DFT results

formula & symmetry & case & measured & functional & volume [Å³ per atom] \\
\hline
Nb-W compound NbW & No. 221 & - & - & revPBE & 17.3 \\
Zr2P2S & P-3m1 & - & - & PET-MAD-S 1.6 (machine-learned potential) & 19.7 \\
3C-SiC & F-43m & +2.4% uniaxial strain along [110] & unstrained SiC (F-43m): volume = 10.35 Å³/atom (diffraction) & GFN1-xTB (tight binding) & 11.4 \\
half-Heusler YNiSb & - & +1.2% (001) biaxial strain & unstrained YNiSb (F-43m): volume = 20.96 Å³/atom (diffraction) & DFT (PBE) & 22.0 \\
half-Heusler TiPtSn & - & - & volume = 19.48 Å³/atom (diffraction) & PET-OMAD-S (machine-learned potential) & 19.4 \\
cobalt molybdenum silicide (CoMoSi$_{4}$) & No. 123 & - & - & DFT (PBEsol) & 12.5 \\
beta-lithium nitride & - & -3% uniaxial strain parallel to [1-100] & unstrained Li3N (P6/mmm): volume = 11.36 Å³/atom (diffraction) & PET-MAD-S 1.6+D3(BJ) (machine-learned potential) & 7.9 \\
cadmium telluride & - & +1.6% uniaxial strain parallel to [110] & unstrained CdTe (F-43m): volume = 34.01 Å³/atom (diffraction) & PBEsol+D3 & 33.0 \\